Simulation summary

Q: What does rev-vdW-DF2 give for orthorhombic barium manganese tetrafluoride (BaMnF$_{4}$) (No. 36)?
A: The second-order elastic constant C$_{33}$ is 63.3 GPa, the second-order elastic constant C$_{44}$ is 18.7 GPa and the second-order elastic constant C$_{66}$ is 22.3 GPa.

Q: What does vdW-DF2 give for rhombohedral manganese bismuth telluride (Bi$_{2}$MnTe$_{4}$) (No. 166)?
A: The second-order elastic constant C$_{33}$ is 28.3 GPa, the second-order elastic constant C$_{44}$ is 11.1 GPa and the second-order elastic constant C$_{66}$ is 13.1 GPa.

Task: estimate the SCAN result for rock-salt ytterbium monoarsenide.
Answer: second-order elastic constant C$_{33}$ 162 GPa, second-order elastic constant C$_{44}$ 20.1 GPa and second-order elastic constant C$_{66}$ 20.1 GPa
As measured, it has a C44 of 47 GPa (NaCl structure, single crystal, Brillouin scattering).

Q: What does r²SCAN0 give for SmAlO3 (Pnma)?
A: The second-order elastic constant C$_{33}$ is 431 GPa, the second-order elastic constant C$_{44}$ is 161 GPa and the second-order elastic constant C$_{66}$ is 160 GPa.

Task: estimate the DFT-r2SCAN result for alpha-BeH2 (Ibam).
Answer: second-order elastic constant C$_{33}$ 92.2 GPa, second-order elastic constant C$_{44}$ 32.7 GPa and second-order elastic constant C$_{66}$ 24.4 GPa

Q: What does revPBE give for wurtzite zinc monoxide (No. 186)?
A: The second-order elastic constant C$_{33}$ is 189 GPa, the second-order elastic constant C$_{44}$ is 37.1 GPa and the second-order elastic constant C$_{66}$ is 41.2 GPa.
Measurements on it find a C33 of 210.9 GPa (single crystal), a C44 of 44.3 GPa (wurtzite) and a C66 of 44.3 GPa (hexagonal, class 6mm).

Q: What does PBE0 give for rock-salt rubidium iodide (No. 225)?
A: The second-order elastic constant C$_{33}$ is 23.2 GPa, the second-order elastic constant C$_{44}$ is 3.1 GPa and the second-order elastic constant C$_{66}$ is 3.1 GPa.
In the lab, RbI (Fm-3m) shows a C44 of 2.78 GPa (NaCl structure, single crystal, 298 K, adiabatic, ultrasonic).

Task: estimate the r²SCANh result for orthorhombic chromium(III) oxide chloride (CrOCl) (No. 59).
Answer: second-order elastic constant C$_{33}$ 14.9 GPa, second-order elastic constant C$_{44}$ 5.6 GPa and second-order elastic constant C$_{66}$ 62.5 GPa

Task: estimate the MS2 result for γ-CuI (F-43m).
Answer: second-order elastic constant C$_{33}$ 56.7 GPa, second-order elastic constant C$_{44}$ 23.4 GPa and second-order elastic constant C$_{66}$ 23.4 GPa
Measurements on it find a C44 of 18.2 GPa (sphalerite).

Task: estimate the LAK result for orthorhombic cadmium monoantimonide (CdSb) (No. 61).
Answer: second-order elastic constant C$_{33}$ 62.8 GPa, second-order elastic constant C$_{44}$ 17.3 GPa and second-order elastic constant C$_{66}$ 20.7 GPa

Task: estimate the vdW-DF2 result for hawleyite (cadmium monosulfide).
Answer: second-order elastic constant C$_{33}$ 57.5 GPa, second-order elastic constant C$_{44}$ 22.5 GPa and second-order elastic constant C$_{66}$ 22.5 GPa

Q: What does r²SCAN+D3 give for ilmenite-type magnesium titanium trioxide?
A: The second-order elastic constant C$_{33}$ is 288 GPa, the second-order elastic constant C$_{44}$ is 89.4 GPa and the second-order elastic constant C$_{66}$ is 101 GPa.

Q: What does revPBE+D3 give for rock-salt calcium monotelluride?
A: The second-order elastic constant C$_{33}$ is 105 GPa, the second-order elastic constant C$_{44}$ is 18.6 GPa and the second-order elastic constant C$_{66}$ is 18.6 GPa.

Q: What does revTPSS give for trigonal PGO (Pb$_{5}$Ge$_{3}$O$_{11}$) (No. 143)?
A: The second-order elastic constant C$_{33}$ is 78.9 GPa, the second-order elastic constant C$_{44}$ is 17.5 GPa and the second-order elastic constant C$_{66}$ is 17.9 GPa.
Measurements on it find a C33 of 93 GPa (298 K, ultrasonic pulse superposition), a C44 of 22.3 GPa (298 K, ultrasonic) and a C66 of 21.3 GPa (298 K, ultrasonic pulse superposition).

Q: What does vdW-DF2 give for 1T-TiSe2 (P-3m1)?
A: The second-order elastic constant C$_{33}$ is 30.4 GPa, the second-order elastic constant C$_{44}$ is 6.8 GPa and the second-order elastic constant C$_{66}$ is 36.0 GPa.
Experimentally, TiSe2 (P-3m1) has a C33 of 39 GPa, a C44 of 14.3 GPa (trigonal, single crystal, inelastic neutron scattering) and a C66 of 39 GPa (trigonal, single crystal, inelastic neutron scattering).

Q: What does r²SCANh give for RhAs3 (Im-3)?
A: The second-order elastic constant C$_{33}$ is 261 GPa, the second-order elastic constant C$_{44}$ is 84.6 GPa and the second-order elastic constant C$_{66}$ is 84.6 GPa.

Q: What does PBE+D3 give for elemental barium-I?
A: The second-order elastic constant C$_{33}$ is 12.4 GPa, the second-order elastic constant C$_{44}$ is 11.0 GPa and the second-order elastic constant C$_{66}$ is 11.0 GPa.
In experiments on it, the C44 is 9.5 GPa (single crystal).

Q: What does DFT-HSE06 give for alpha-zirconium (No. 194)?
A: The second-order elastic constant C$_{33}$ is 180 GPa, the second-order elastic constant C$_{44}$ is 48.0 GPa and the second-order elastic constant C$_{66}$ is 55.0 GPa.
As measured, it has a C33 of 173 GPa, a C44 of 32 GPa (hexagonal, single crystal, 293 K) and a C66 of 43.2 GPa (α, single crystal, 73 K).

Task: estimate the LAK result for α-elemental tin (No. 227).
Answer: second-order elastic constant C$_{33}$ 57.8 GPa, second-order elastic constant C$_{44}$ 29.1 GPa and second-order elastic constant C$_{66}$ 29.1 GPa
In the lab, Sn (Fd-3m) shows a C44 of 32 GPa (inelastic neutron scattering data).

Task: estimate the AM05 result for cubic sodium chlorate.
Answer: second-order elastic constant C$_{33}$ 39.8 GPa, second-order elastic constant C$_{44}$ 10.8 GPa and second-order elastic constant C$_{66}$ 10.8 GPa
As measured, it has a C44 of 11.73 GPa (single crystal, 299 K).

Task: estimate the r²SCAN0 result for B2 caesium iodide.
Answer: second-order elastic constant C$_{33}$ 24.0 GPa, second-order elastic constant C$_{44}$ 6.3 GPa and second-order elastic constant C$_{66}$ 6.3 GPa
When CsI (Pm-3m) is measured, the C44 is 6.3 GPa (CsCl type, single crystal, 298 K).

Q: What does revPBE+D3 give for rock-salt hafnium(IV) carbide?
A: The second-order elastic constant C$_{33}$ is 543 GPa, the second-order elastic constant C$_{44}$ is 176 GPa and the second-order elastic constant C$_{66}$ is 176 GPa.
Experiment gives it a C44 of 180 GPa.

Q: What does r²SCAN+D3 give for 211 MAX phase chromium aluminium carbide?
A: The second-order elastic constant C$_{33}$ is 361 GPa, the second-order elastic constant C$_{44}$ is 136 GPa and the second-order elastic constant C$_{66}$ is 146 GPa.

Q: What does LAK give for orthorhombic CuFe$_{2}$S$_{3}$?
A: The second-order elastic constant C$_{33}$ is 103 GPa, the second-order elastic constant C$_{44}$ is 27.2 GPa and the second-order elastic constant C$_{66}$ is 18.7 GPa.